First-principles data

At the r²SCAN+rVV10 level, BaAl (P63/mmc) shows an interband ε2 (3 eV) of 5.4 and an interband ε2 (5 eV) of 3.6. At the r²SCAN+rVV10 level, Sn<sub>2</sub>PoSe<sub>6</sub> (C2/m, monoclinic) shows a hole density of states mass of 1.6 m_e, an effective density of valence states at 300 K of 5.3e+19 per cm³ and a distance to the next valence band of 0.20 eV. At the r²SCAN level, HfPt<sub>2</sub>Zn<sub>2</sub> (Fddd, orthorhombic) shows a field gradient Vzz (Hf) of 33.3 ×10²¹ V/m², a field gradient's asymmetry (Hf) of 0.24, a quadrupole coupling size (Hf) of 2712 MHz, a highest NQR line (Hf) of 578 MHz, a field gradient Vzz (Zn) of -6.53 ×10²¹ V/m² and a field gradient's asymmetry (Zn) of 0.14. According to r²SCAN, CaMgPd<sub>2</sub> (P4/mmm, tetragonal) has a colour CIELAB (L*) of 85, a colour CIELAB (a*) of -4, a colour CIELAB (b*) of 9 and a colour CIELAB (C*) of 10. According to r²SCAN, Sr<sub>6</sub>ScGa(BO<sub>3</sub>)<sub>6</sub> (R-3, rhombohedral) has a mean Bader charge (Sr) of 1.65 e, a mean Bader charge (Sc) of 2.16 e, a mean Bader charge (Ga) of 2.05 e, a mean Bader charge (B) of 2.40 e and a mean Bader charge (O) of -1.58 e. At the r²SCAN+rVV10 level, Na<sub>3</sub>Ca<sub>2</sub>PaSe<sub>6</sub> (C2/m, monoclinic) shows an electrons per atom (filled shells, Pa 6d) of 2.8, an electrons per atom (filled shells, Pa 5f) of 1.7, a band centre from the valence band top (filled shells, Pa 5f) of -0.67 eV, an electrons per atom (filled shells, Se 4p) of 4.9 and a band centre from the valence band top (filled shells, Se 4p) of -1.19 eV. At the r²SCAN level, ZrNbAu (P4/nmm, tetragonal) shows a states at the Fermi level of 0.80 per eV per atom. According to r²SCAN, Ca<sub>5</sub>GaAl<sub>2</sub> (I4/mcm, tetragonal) has a resistivity times mean free path along worst axis of 38.2 ×10⁻¹⁶ Ω m² and a spin polarisation of current of 14 %. According to r²SCAN, Y<sub>2</sub>Ir<sub>3</sub>ZnSi<sub>4</sub> (P-4m2, tetragonal) has a field gradient Vzz (Y) of 4.47 ×10²¹ V/m², a field gradient's asymmetry (Y) of 0.45, a field gradient Vzz (Zn) of 0.91 ×10²¹ V/m², a field gradient's asymmetry (Zn) of 0.00, a quadrupole coupling size (Zn) of 2.70 MHz and a highest NQR line (Zn) of 0.809 MHz. According to r²SCAN, Th<sub>4</sub>AmO<sub>10</sub> (I4/mmm, tetragonal) has an interband ε2 (3 eV) of 0.37 and an interband ε2 (5 eV) of 1.6. At the r²SCAN level, BaNi<sub>3</sub>Al<sub>2</sub> (P6/mmm, hexagonal) shows a colour CIELAB (L*) of 76, a colour CIELAB (a*) of 6, a colour CIELAB (b*) of 12 and a colour CIELAB (C*) of 14. According to r²SCAN+rVV10, K<sub>3</sub>LaAc<sub>2</sub>S<sub>6</sub> (C2/m, monoclinic) has a field gradient Vzz (La) of 5.67 ×10²¹ V/m², a field gradient's asymmetry (La) of 0.16, a quadrupole coupling size (La) of 28.3 MHz, a highest NQR line (La) of 6.04 MHz, a field gradient Vzz (Ac) of 13.8 ×10²¹ V/m² and a field gradient's asymmetry (Ac) of 0.16. At the r²SCAN level, La<sub>11</sub>Ru<sub>3</sub>C<sub>18</sub> (R-3, rhombohedral) shows a states at the Fermi level per eV per atom of its element (La 5d) of 0.55, a states at the Fermi level per eV per atom of its element (La 4f) of 0.11, a states at the Fermi level per eV per atom of its element (Ru 4d) of 0.31 and a states at the Fermi level per eV per atom of its element (C 2p) of 0.11. At the r²SCAN+U level, FeAlF<sub>6</sub> (P-31c, trigonal) shows a field gradient Vzz (Fe) of -1.95 ×10²¹ V/m², a field gradient's asymmetry (Fe) of 0.00, a field gradient Vzz (Al) of -0.166 ×10²¹ V/m², a field gradient's asymmetry (Al) of 0.00, a quadrupole coupling size (Al) of 0.590 MHz and a highest NQR line (Al) of 0.177 MHz. According to r²SCAN, Ti4Co2Pt3 (P-3m1) has a site moments (Co) of 1.74 μB. At the r²SCAN level, Ca<sub>5</sub>SeS<sub>4</sub> (C2/m, monoclinic) shows an elastic constant (C44) of 38.4 GPa, an elastic constant (C55) of 43.5 GPa, an elastic constant (C66) of 50.7 GPa, an elastic constant (C15) of -3.5 GPa, an elastic constant (C25) of -7.5 GPa and an elastic constant (C35) of 10.9 GPa. According to r²SCAN+rVV10, Rb<sub>4</sub>N<sub>2</sub>Br<sub>3</sub> (C2/c, monoclinic) has an other spins edge below the valence band top of 3.67 eV and an other spins edge above the conduction band bottom of 0.07 eV. According to r²SCAN+rVV10, Ca<sub>3</sub>BiBr<sub>3</sub> (Pm-3m, cubic) has a field gradient's asymmetry (Br) of 0.00, a quadrupole coupling size (Br) of 93.1 MHz and a highest NQR line (Br) of 46.5 MHz. In the lab, SmNiO3 (Pnma) shows a volume of 10.96 Å³/atom (diffraction). According to r²SCAN+U, orthorhombic perovskite SmNiO<sub>3</sub> has a volume of 11 Å³ per atom. According to r²SCAN shifted to the HSE06 gap with spin–orbit coupling, BiZnInF<sub>6</sub> (P312, trigonal) has a refractive index at 589 nm (across c) of 1.81 and a refractive index at 589 nm (along c) of 1.78. At the r²SCAN level, MnAsO2At (P21/m) shows an electron mass (at 4° from c) of 2.8 m_e, an electron mass (along b) of 3.3 m_e and an electron mass (at 4° from the normal to the bc plane) of 17 m_e. According to r²SCAN, Mn3Pd7Cu2 (Fmmm) has a formation energy of -0.3 eV per atom. At the r²SCAN level, ScZrAu4 (P4/mmm) shows a reflectance (450 nm) of 50 %, a reflectance (550 nm) of 50 %, a reflectance (633 nm) of 49 % and a reflectance (650 nm) of 49 %. According to r²SCAN, W<sub>5</sub>P<sub>4</sub> (I4/m, tetragonal) has a mean Bader basin volume (W) of 14.2 Å³ and a mean Bader basin volume (P) of 17.6 Å³. At the r²SCAN level, KBa2Bi2O7 (I4mm) shows a reflectance (450 nm) of 13 %, a reflectance (550 nm) of 8 %, a reflectance (633 nm) of 29 % and a reflectance (650 nm) of 27 %. According to r²SCAN, BaFeCoAs<sub>2</sub> (I-4m2, tetragonal) has a field gradient Vzz (Co) of 5.87 ×10²¹ V/m², a field gradient's asymmetry (Co) of 0.61, a quadrupole coupling size (Co) of 59.6 MHz, a highest NQR line (Co) of 12.3 MHz, a field gradient Vzz (As) of 1.72 ×10²¹ V/m² and a field gradient's asymmetry (As) of 0.92. At the r²SCAN level, Mg6PtAg2 (P-3m1) shows an interband ε2 (3 eV) of 5.3 and an interband ε2 (5 eV) of 2.1. According to r²SCAN, RhPtCuIn (F-43m) has a reflectance (450 nm) of 51 %, a reflectance (550 nm) of 52 %, a reflectance (633 nm) of 56 % and a reflectance (650 nm) of 57 %. According to r²SCAN, Ba<sub>8</sub>IrAg<sub>2</sub>Au (P2/m, monoclinic) has an elastic constant (C44) of 8.9 GPa, an elastic constant (C55) of 10.3 GPa, an elastic constant (C66) of 7.5 GPa, an elastic constant (C15) of -0.1 GPa, an elastic constant (C25) of 1.6 GPa and an elastic constant (C35) of -0.4 GPa. At the r²SCAN level, SrZn<sub>4</sub> (Cmcm, orthorhombic) shows a permittivity at 633 nm (ε1) of -13 and a permittivity at 633 nm (ε2) of 15. According to r²SCAN, ZrPd3In2 (P-3m1) has a bulk modulus of 143 GPa. According to r²SCAN, NaGaOS (Pmc21) has an energy above hull of 0.0 meV/atom, a cohesive energy of 4.04 eV/atom and a density of 3.21 g/cm³.